Computed values

According to PBE+U, CsK2Cr2F9 (P-62c) has an atomic volume of 17.5 Å³ per atom.

According to HSEsol, SrPbTi2O6 (Pmm2) has a calculated Eg of 3.35 eV. In experiments on Pb0.5Sr0.5TiO3 (alloy), the optical gap is 3.55 eV (film).

At the PBEsol level, Co2NiAg (P3m1) (-1% uniaxial strain along [0001]) shows an atomic volume of 12.0 Å³ per atom.

At the WC level, Ba2H3NO6 (P-62m) (+3.6% biaxial strain in the (0001) plane) shows an atomic volume of 13.4 Å³ per atom. As measured, unstrained Ba2H3NO6 (P-62m) has a volume of 13.09 Å³/atom (150 K, diffraction).

At the PBE+D3(BJ) level, W2S3Se (Cm) (at 2 GPa) (remark: doubtful) shows an electron band mass of 0.48 m0.

At the PET-OMAD-S (machine-learned potential) level, NbSiC2 (P3m1) shows an atomic volume of 12.2 Å³ per atom.

According to rev-vdW-DF2, ZrNI (R-3m) (-0.5% biaxial strain in the (0001) plane) has an atomic volume of 21.2 Å³ per atom.

According to HSE06, Ge2SiN4 (Cc) has a calculated minimum direct band gap of 4.372 eV.

According to MACE-MPA-0 (machine-learned potential), Mo6NiSe8 (R-3) has a C11 of 46.69 GPa, a C12 of 16.61 GPa, a C13 of 34.27 GPa, a C33 of 144.2 GPa and a C44 of 25.56 GPa.

At the PBE+U level, Co2GeWO7 (Cm) (on the lattice of Co2SnWO7) shows a magnetic moment per atom of 0.55 Bohr magnetons per atom.

According to PBEsol, L10 NiFe (P4/mmm) (remark: without LO-TO splitting) has a highest-frequency Γ mode without LO–TO splitting of 300 cm^-1.

According to RPBE+U, PrNi2Si2 (I4/mmm) (remark: doubtful: the cell isn't fully relaxed) has a DOS near EF (about ±0.2 eV) of 1.406 states/eV per atom, a near-EF spin polarization of 45.09 % and a largest on-site spin moment of 1.920 μB.

At the PBEsol level, SiWO5 (Pm) (+0.5% biaxial strain in the (001) plane) (remark: doubtful) shows an electron band mass of 2.84 m0.

At the LDA level, A15 V3Ge (-1.5% biaxial strain in the (001) plane) shows an atomic volume of 12.6 Å³ per atom. In experiments on unstrained V3Ge (Pm-3n), the volume is 13.65 Å³/atom (diffraction).

According to PBE, Pb3ZrTi2O9 (P4/mmm) has an electron band mass of 0.74 m0.

At the PBEsol level, RbW2O6 (Fm-3m) (+3% biaxial strain in the (001) plane, other dimensions held) shows an average distance from each atom to its closest neighbor of 2.060 Å, a d_min(O–first shell) of 1.940 Å and a maximum first-shell O–neighbour separation r_max of 1.999 Å.